Ta5Ti3C4 in #156 by GGA-PBE => energy of formation -0.55 eV/atom
Al3Ni2Co in #10 by PET-OMat-S (machine-learned potential) => energy of formation -0.62 eV/atom
InScN2 in #12 by GGA-PBE (remark: doubtful: it includes the strain energy of another functional's geometry) => energy of formation -0.74 eV/atom
AgGaSeTe in P4/mmm by r²SCAN => energy of formation -0.19 eV/atom
Ag2Te in #139 by GGA-PBEsol => energy of formation 0.03 eV/atom; vs measured: Ag2Te (P21/c): formation enthalpy -37.3 kJ/mol
Ba2HfZrO6 in Fm-3m by LDA => energy of formation -3.75 eV/atom
MgCaAsBr in #25 by GGA-PBE => energy of formation -1.06 eV/atom
ZrGeSi2O8 in #44 by MS2 (remark: doubtful: it includes the strain energy of another functional's geometry) => energy of formation -2.47 eV/atom